crystal	space group	system	theory	result	experiment
Au3Cu	-	(111)-cut slab, about 9 Å thick, with Ni for the outermost Au	PBEsol	net magnetic moment μ 0.23 μ_B/atom	-
alpha-cristobalite GeO2	P41212	(001) surface, 11.0 Å film	PBE	surface formation energy 1.36 J m-2	-
Ge2Si	P3m1, No. 156	Ga-on-Si substitution (site 3 of 4), 1 in 12	PBEsol	lattice constant a 3.968 angstrom; length of lattice vector c 19.36 angstrom; mean dopant-site bond length (CN = 4) 2.438 angstrom; relative change in volume per atom 0.383 %	-
Ce2TeI2	R-3m, No. 166	two-dimensional (2D) nanosheet, 1 layer	PBE+D3(BJ)	formation enthalpy -1.40 eV per atom	-
Hf2ZrC3	P-3m1, No. 164	neutral vacancy on the Hf sublattice, 24-atom cell, from the pure elements	PBEsol	E_form 9.84 eV	-
Pt3ZnSO5	Pm, No. 6	-	PBE	O–neighbour distance averaged over the 3 closest atoms 2.098 angstrom; S–neighbour distance averaged over the 3 closest atoms 2.225 angstrom	-
AgPd3Zn4	R-3m	-	PBEsol	electronic density of states near the Fermi level (within about 0.4 eV) 0.342 states/eV per atom; energy of mixing ΔE_mix (reference states: AgZn and PdZn, both in space group R-3m) -9.994 meV/atom	-
moncheite (PtTe2)	-	(10-10) face, 10.5 Å film	PBE	workfunction 4.86 eV	PtTe2 (1T, P-3m1): work function 4.65 eV (single crystal, (001) face, ultraviolet photoelectron spectroscopy)